Calculated properties

At the PBE level, WC-type niobium nitride shows a volume per atom of 10.9 Å³ per atom. Experimentally, it has a volume of 10.44 Å³/atom (diffraction).

According to r²SCAN, Be₂YNbSiGe [P3̄m1, #164] (superlattice, 2/2 stacking) has a volume per atom of 15.2 Å³ per atom.

According to MACE-MPA-0 (machine-learned potential), Ga₃PAs₂ [I4̄m2, #119] has a volume per atom of 22.7 Å³ per atom.

At the PET-OMAD-S (machine-learned potential) level, HfMoCN [P3m1, #156] (superlattice, 1/1 stacking) shows a volume per atom of 11.1 Å³ per atom.

At the PET-OMat-S (machine-learned potential) level, RbLiSe [P4/nmm, #129] shows a volume per atom of 27.2 Å³ per atom.

According to PBEsol, zinc metastannate (ZnSnO₃) [R3m, #160] has a volume per atom of 11.8 Å³ per atom.

According to rev-vdW-DF2, rock-salt scandium nitride [Fm3̄m, #225] has a volume per atom of 11.3 Å³ per atom. When it is measured, the volume is 11.46 Å³/atom (diffraction).

According to PET-OMat-S (machine-learned potential), Ta₄Nb₂C₃N₃ [P6̄2m, #189] (superlattice, 2/2 stacking) has a volume per atom of 11.3 Å³ per atom.

According to PBE, Fe2Co2N [P4/mmm] has a volume per atom of 10.5 Å³ per atom.

According to PBEsol, CsRbSe [P4/mmm, #123] (superlattice, 2/2 stacking) has a volume per atom of 44.8 Å³ per atom.

According to CHGNet 0.3.0 (machine-learned potential), MnFeC₂O₆ [R32, #155] (superlattice, 2/2 stacking) (remark: not the ground state) has a volume per atom of 10.5 Å³ per atom.

At the PET-OMat-S (machine-learned potential) level, HfScN₂ [P4/nmm, #129] (superlattice, 4/4 stacking) shows a volume per atom of 11.6 Å³ per atom.

According to PET-OMAD-S (machine-learned potential), InGa₃As₂SbP [Pm, #6] (superlattice, 1/1 stacking) has a volume per atom of 24.8 Å³ per atom.

At the PBEsol level, Heusler LiAg₂Sn shows a volume per atom of 17.5 Å³ per atom. Measurements on LiAg2Sn (Fm-3m) find a volume of 17.90 Å³/atom (293 K, diffraction).

At the PBEsol level, ZrSnGeSiO₈ [Pm, #6] (superlattice, 1/1 stacking) shows a volume per atom of 10.5 Å³ per atom.

At the PBE level, L10 AgPd (superlattice, 1/1 stacking) shows a volume per atom of 16.4 Å³ per atom.